Computed values

Compound, Space group, Case, measured, Theory, Remark, Result
NaNbO₃, #161, -, "volume 11.93 Å³/atom (84 K, diffraction)", DFT (LDA), -, average volume per atom 11.6 Å^3/atom
MnNiB2P2, Pm, +2.4% biaxial strain in the (010) plane, -, DFT (LDA), -, magnetic moment 0.23 μB/atom
Ni₂P₂S₃Se₃, #146, -, -, r2SCAN+rVV10, -, enthalpy of formation -0.38 eV atom⁻¹
ordered In₀.₂₅Ga₀.₇₅Te, #156, +2% [1-100] uniaxial strain, -, HSE06@PBE, -, theoretical band gap E_g 0.51 eV
Li2FeP2S6, P312, +1% biaxial strain in the (0001) plane, -, MACE-MPA-0 (machine-learned potential), -, average volume per atom 19.5 Å^3/atom
Br₂GeIRb, #123, -, -, MS2, -, conduction-band effective mass 0.09 m₀
Ag2CuPb, P-6m2, at 4 GPa, -, DFT (LDA), -, average volume per atom 17.3 Å^3/atom
L21 Co₂GaMn, -, -, "Debye temperature 360 K (L21 full Heusler, single crystal, calorimetric, specific heat)", DFT (PBE), -, Θ_D (elastic) 466.3 K
CCaFKO₃, #187, under biaxial strain of -3.6% in the (0001) plane, -, DFT (PBEsol), -, lowest q = 0 optical phonon frequency ν_opt (minus sign if imaginary) 113.9 cm-1; average electronic part of the relative permittivity 2.510; static refractive index n(0) averaged over directions 1.584; double refraction (n_e − n_o) -0.135
Ag₆GaSb, #25, -0.75% [100] uniaxial strain, -, DFT (PBEsol), -, "DOS near E_F (about ±0.2 eV) 0.284 states/eV per atom; E_strained − E_unstrained 0.224 meV atom⁻¹; uniaxial stress (+ tensile, − compressive) -0.574 GPa"
NbRu2Co, P4/mmm, -, -, DFT (r2SCAN), -, DOS near E_F (about ±0.2 eV) 1.053 states/eV per atom; ⟨v_F⟩ 3.955 10⁵ m/s; G_H 128.0 GPa; Hill-averaged Young's modulus 332.1 GPa; elastic tensor component C11 383.4 GPa; elastic tensor component C12 205.5 GPa
NbS₂Se₂W, #187, -1.5% [11-20] uniaxial strain, -, PBE+D3(BJ), -, "DOS near E_F (about ±0.2 eV) 0.494 states/eV per atom; E_strained − E_unstrained 2.427 meV atom⁻¹; uniaxial stress (+ tensile, − compressive) -2.504 GPa"
ordered Ta₀.₅Nb₀.₅C, #187, +3% axial strain along [11-20] at fixed cross-section, -, DFT (PBEsol), doubtful, E_strained − E_unstrained 11.07 meV atom⁻¹
Li2VNbO6, R3, -, -, MS2, -, theoretical band gap E_g 2.79 eV
ordered Mg₀.₅Zn₀.₅Se, #115, -, -, DFT (PBE), -, lowest q = 0 optical phonon frequency ν_opt (minus sign if imaginary) 72.21 cm-1
AlO₃Y, #74, -, -, GLLB-SC, doubtful, directionally averaged hole effective mass (harmonic mean) 1.143 m₀
ordered Ga₀.₂₅Al₀.₇₅N, #8, under biaxial strain of -0.5% in the (001) plane, -, DFT (PBE), -, directionally averaged hole effective mass (harmonic mean) 0.690 m₀
BeO₂Sn, #122, -, -, mBJ, -, theoretical minimum direct energy gap 1.279 eV
cubic AsB, #216, under biaxial strain of -1.6% in the (001) plane, "unstrained AsB (zincblende, F-43m): density 5.22 g/cm³ (300 K)", DFT (PBE), -, calculated density 5.213 g/cm^3; average nearest-neighbor distance 2.070 Å; minimum first-shell distance around B 2.070 Å; longest B–X distance (X = first-shell neighbor) 2.070 Å; strain perpendicular to the (001) plane 0.774 %
wurtzite CuCl, P63mc, -, volume 21.25 Å³/atom (diffraction), DFT (PBEsol), -, average volume per atom 18.6 Å^3/atom
NiHg4, Im-3m, at 6 GPa, -, DFT (PBEsol), without LO-TO splitting, highest-frequency Γ mode without LO–TO splitting 257 cm-1
NbO₆Sr₂Ti, #123, -, -, SevenNet-0 (machine-learned potential), -, average volume per atom 13.0 Å^3/atom
Al2NP, P3m1, -, -, r2SCAN+D3(BJ), -, calculated density 3.030 g/cm^3; average nearest-neighbor distance 2.064 Å; a-axis length 3.329 Å; c-axis lattice parameter 16.95 Å; mean first-shell distance at the Al site 2.104 Å
InAl3N3As, P3m1, +3% biaxial strain in the (0001) plane, -, PET-MAD-S 1.6 (machine-learned potential), -, E_strained − E_unstrained 17.48 meV atom⁻¹; mean in-plane normal stress in the tension-positive convention 6.358 GPa
zinc-blende Si₀.₅Ge₀.₅, #216, +1.5% biaxial (001) strain at constant perpendicular cell length, "Si0.5Ge0.5 (alloy, amorphous): optical gap 1.45 eV (film, hydrogenated a-Si,Ge:H, about 50 at.% Ge, glow discharge, Tauc plot)", GW (G0W0 from PBE), -, theoretical band gap E_g 0.87 eV
MoSeTe₃W, #156, -, -, rev-vdW-DF2, -, average volume per atom 24.1 Å^3/atom
Si₈TaTi₂Zr, #25, -, -, MACE-MPA-0 (machine-learned potential), -, enthalpy of formation -0.53 eV atom⁻¹
As₂BeSi, #160, -, -, DFT (PBE), -, average volume per atom 19.4 Å^3/atom
perovskite-type YRh3B, Pm-3m, "+4.5% biaxial strain in the (110) plane, other dimensions held", -, DFT (r2SCAN), -, DOS near E_F (about ±0.2 eV) 0.750 states/eV per atom; E_strained − E_unstrained 72.74 meV atom⁻¹; mean in-plane normal stress in the tension-positive convention 15.91 GPa
Cr₂Te₄Zn, #227, -, -, DFT (PBE), -, average volume per atom 26.7 Å^3/atom
SrCa2Ni3O6, Cmmm, -, -, DFT (r2SCAN), -, DOS near E_F (about ±0.4 eV) 0.408 states/eV per atom; spin polarisation in the vicinity of the Fermi level -51.81 %; largest local magnetic moment (spin contribution) 0.777 Bohr magnetons
spinel CdCr₂Se₄, -, -, -, DFT (PBEsol), -, enthalpy of formation -0.50 eV atom⁻¹